Computed values

With DFT-HSE06, we obtain for Ta₄CuPtAl₄ [Amm2, no. 38] (remark: without LO-TO splitting) a highest phonon wavenumber at q = 0 (without LO–TO splitting) of 361 cm^-1. Calculations on InGa2Al3As6 [P3m1] (+4.5% biaxial strain in the (0001) plane, other dimensions held) with DFT-r2SCAN yield a ΔE vs. the undeformed cell of 47.54 meV atom⁻¹ and an average in-plane stress (tensile positive) of 6.436 GPa. Calculations on wurtzite AlN [P63mc] with MEAM (force field) yield an atomic volume of 10.4 Å³ per atom. Measurements on it find a volume of 10.43 Å³/atom (diffraction). Calculations on Pb3Sn2S2Se3 [R3m] with r2SCAN+rVV10 yield a ΔE_f of -0.60 eV atom⁻¹. With DFT-r2SCAN, we obtain for YLu₃Sb₂Te₂ [Cm, no. 8] an atomic volume of 28.3 Å³ per atom. With SevenNet-0 (machine-learned potential), we obtain for K₂PtSe₂ [Cmc2₁, no. 36] a ΔE_f of -0.91 eV atom⁻¹. Calculations on PbHfO₃ [R3m, no. 160] with LDA (VWN) yield a theoretical smallest direct gap of 2.988 eV. Experiment gives PbHfO3 (perovskite, Pbam) a band gap of 3.4 eV (optical measurement). With DFT-r2SCAN, we obtain for cubic BaF₂ ((110) plane strained biaxially by -0.8%) a lowest zone-centre optic mode frequency (negative when imaginary) of 188.1 cm^-1, a directionally averaged lattice thermal conductivity κ_L at 300 K of 8.882 W/m-K and an average lattice thermal conductivity of the isotopically pure crystal at 300 K of 8.911 W/m-K. Experimentally, unstrained BaF2 (cubic, Fm-3m) has a thermal conductivity of 11.7 W/(m K) (286 K).